Simulation summary

Zn2SSe [Pmc21]
functional: r²SCAN
formation energy from the elements: -0.90 eV per atom

MgZnS2(110) slab [Pmn21], t_film = 10.1 Å
functional: WC
electron affinity: 3.46 eV

BaAuZnIn [R3m], neutral N interstitial, 32-atom cell, chemical potentials of the pure elements
functional: r²SCAN
E_form: -0.59 eV

Ti3TaW4 [Cmm2]
functional: GGA-PBEsol
formation energy from the elements: -0.02 eV per atom

Cd3ZnS2Se2 [Amm2], (010) surface, 10.5 Å film
functional: HSE
E_vac − E_VBM: 5.59 eV

MgGa2(0001) slab [P63/mmc], t_film = 13.6 Å
functional: mBEEF
work function Φ: 4.63 eV

Sc5GeTe4 [I4/m]
functional: HSE12s+SOC
density of states N(E) averaged over approximately E_F ± 0.2 eV: 0.503 states/eV per atom

Sc3BiTe2 [Immm], (001) surface, 12.4 Å film
functional: vdW-DF3-opt2
density of states N(E) averaged over approximately E_F ± 0.2 eV: 0.835 states/eV per atom

NbIr2Cu, (100) film, about 8 Å thick ({110} on the underlying tetragonal axes), with Pd for the outermost Cu
functional: rev-vdW-DF2
work function Φ: 5.07 eV

ScS(11-20) slab [P63/mmc], t_film = 3.6 Å
functional: HSE
theoretical energy gap: 0.00 eV
measured: bulk ScS (Fm-3m): band gap 0 eV (metallic, no gap)

Na2AgAsS4(100) slab [I-4], t_film = 10.5 Å
functional: GGA-PBEsol
electron affinity: 4.22 eV

TlIn3Sc4O8 [Pm]
functional: HSE
formation energy from the elements: -2.41 eV per atom

InBN2 [I-42d]
functional: r²SCAN
volume: 9.6 A^3/atom

CoNiGe(100) slab [Pmc21], t_film = 9.4 Å
functional: HISS
theoretical energy gap: 0.00 eV

HfSnSi2O8 [Cmmm], neutral vacancy on the O sublattice (next to 2 Si), 24-atom supercell
functional: HSE
theoretical largest energy gap near the Fermi level: 1.852 eV
theoretical HOMO-LUMO gap: 1.229 eV

Sn3Ge3Si [Cm], neutral Ge on the Si site (site 1 of 2), 42-atom supercell
functional: r²SCAN
average displacement of first-nearest-neighbor atoms away from the defect site: 0.048 angstrom
maximum host-atom displacement Δr_max: 0.048 angstrom

CoPdSi [P4/nmm], neutral vacancy on the Si sublattice, 24-atom supercell
functional: GGA-PBEsol
density of states N(E) averaged over approximately E_F ± 0.4 eV: 0.854 states/eV per atom
spin polarisation in the vicinity of the Fermi level: -31.90 %
total magnetic moment per cell: 5.271 μ_B
highest spin moment of any atom: 1.205 μ_B

MgAg2SiTe3S [Cm]
functional: GGA-PBEsol
v_t (polycrystal): 1.685 km s⁻¹
Debye temperature from elastic constants: 186.7 K

In3Ga2P5 [Imm2]
functional: PET-MAD-S 1.6 (machine-learned potential)
volume: 23.4 A^3/atom

Mg3AuZn8 [Cm], neutral vacancy on the Mg sublattice (next to 3 Au, 1 Mg and 12 Zn), 36-atom supercell
functional: HSE03
density of states N(E) averaged over approximately E_F ± 0.4 eV: 0.224 states/eV per atom

BaLaNi2As2 [P-3m1], (11-20) surface, 8.2 Å film
functional: HSE
remark: doubtful: it includes the strain energy of another functional's geometry
specific surface energy: 1.05 J/m^2

WSeO6 [P312]
functional: r²SCAN
mixing energy relative to SeO3 and WO3 in the P6322 structure: -36.93 meV per atom

Ca2MnSbO6 [P21/m], Pt at the Mn position, 1 out of 4
functional: r²SCAN
remark: not the ground state
cell length a: 5.464 angstrom
b-axis lattice constant: 7.700 angstrom
unit-cell edge length c: 5.628 angstrom
average distance from the dopant site to its 4 nearest neighbors: 2.054 angstrom
volume change per atom: 0.818 %

ScIn3AlN5 [Imm2]
functional: PET-OMAD-S (machine-learned potential)
volume: 14.1 A^3/atom

Mg3Au4Zn [P4/mmm]
functional: HSE
remark: doubtful: it includes the strain energy of another functional's geometry
formation energy from the elements: -0.51 eV per atom

W2Cr [I4/mmm]
functional: r²SCAN
density of states N(E) averaged over approximately E_F ± 0.2 eV: 0.492 states/eV per atom
Fermi velocity averaged over the Fermi surface: 6.207 10⁵ m/s

Rb2MgCdF6 [Fm-3m], Cu at the Cd position, 1 out of 4
functional: GGA-PBEsol
total magnetic moment per cell: 1 μ_B
highest spin moment of any atom: 0.737 μ_B

Cd5Se4Te [I-4]
functional: r2SCAN+D3(BJ)
theoretical min. direct gap: 1.069 eV
measured: CdSe0.8Te0.2 (alloy, P63mc): band gap 1.56 eV (film, optical absorption)

BaCu2Sb2Se6(010) slab [P-1], t_film = 6.8 Å
functional: r²SCAN
electron affinity: 4.62 eV

Ba2PtSi [Amm2], Al at the Si position, 1 out of 8
functional: r²SCAN
cell length a: 4.524 angstrom
b-axis lattice constant: 5.128 angstrom
unit-cell edge length c: 10.92 angstrom
average distance from the dopant site to its 2 nearest neighbors: 2.477 angstrom
volume change per atom: 0.857 %

In6AlP5Sb2 [R3m]
functional: r²SCAN
formation energy from the elements: -0.30 eV per atom

Pd5Ag2CuAuSn3 [Cm]
functional: r²SCAN
formation energy from the elements: -0.27 eV per atom